* Fr9SbAs2 (space group Immm): DFT-HSE06 formation energy -0.20 eV/atom
* CeSeF (space group P4/nmm): DFT-PBEsol density 6.966 g/cm³, mean distance to the nearest neighbour 2.688 Å, lattice constant a 3.988 Å, lattice constant c 7.135 Å, mean distance from the Se site to its 13 nearest neighbours 3.217 Å [measured: a = 4.09 Å (powder XRD)]
* Sc2Co2Al (space group Immm): DFT (LDA) formation energy -0.54 eV/atom
* LuPt5As (space group P4/mmm): PET-OMat-S (machine-learned potential) shear modulus (Hill average) 63.12 GPa, Young's modulus (Hill average) 169.4 GPa, elastic constant C11 245.8 GPa, elastic constant C12 149.3 GPa, elastic constant C13 140.5 GPa, elastic constant C33 253.8 GPa